We ran r²SCAN on Zr2InC MAX phase and found that its second-order elastic constant C33 is 232 GPa, its second-order elastic constant C44 is 78.6 GPa and its second-order elastic constant C66 is 99.2 GPa.
We ran HSE on L12 PdAu3 and found that its formation energy is -0.10 eV per atom. In experiments on PdAu3 (alloy, Fm-3m), the formation enthalpy is -32 kJ/mol (298 K, direct reaction calorimetry).
When Li2PbGeS4 in I-42m, tetragonal is calculated with HSE, the mean atomic volume is 20.9 Å³ per atom.
When orthorhombic CsPbBr3 is calculated with PBE+D3, the electronic contribution to the dielectric constant is 4.36.